Q: What does PBEsol give for tetragonal Ti2VPd (space group P42/mmc)?
A: The C33 is 316.9 GPa, the C44 is 58.86 GPa, the Poisson's ratio (Voigt–Reuss–Hill average) is 0.316, the longitudinal wave speed cL in a polycrystal is 6.112 km s⁻¹, the S-wave velocity of the polycrystalline material is 3.172 km s⁻¹ and the Debye temperature derived from elastic moduli is 430.9 K.

Q: What does PBEsol0 give for rock-salt calcium telluride (space group Fm-3m)?
A: The calculated bandgap is 2.87 eV.
Measurements on it find an optical gap of 4.1 eV.

Q: What does HSE06 give for CaCu2 (space group Imma) (remark: without LO-TO splitting)?
A: The highest optical phonon frequency at Γ is 206 1/cm.

Task: estimate the optB88-vdW result for cubic Rh3Ir (space group Pm-3m) (+3% strain applied along the [001] axis).
Answer: density of states N(E) averaged over approximately EF ± 0.2 eV 1.393 states/eV per atom, mean Fermi speed 4.725 10⁵ m/s, elastic strain energy 12.65 meV atom⁻¹ and uniaxial stress (+ tensile, − compressive) 9.521 GPa